{"formula": "Pb3Sn3S2Se4", "sg": "P-3m1, #164", "xc": "rev-vdW-DF2", "remark": "doubtful: it includes the strain energy of another functional's geometry", "formation enthalpy [eV/atom]": -0.57}
{"formula": "hexagonal FeGe", "sg": "P6/mmm", "case": "+3% biaxial strain in the (10-10) plane", "xc": "r²SCAN", "volume per atom [Å³/atom]": 15.4, "measured": "unstrained FeGe (P213): volume = 12.89 Å³/atom (diffraction)"}
{"formula": "In7P4As3", "sg": "R3m, #160", "xc": "LDA", "volume per atom [Å³/atom]": 26.0}
{"formula": "MgHf3P4", "sg": "Pm-3m, #221", "xc": "HISS", "volume per atom [Å³/atom]": 17.9}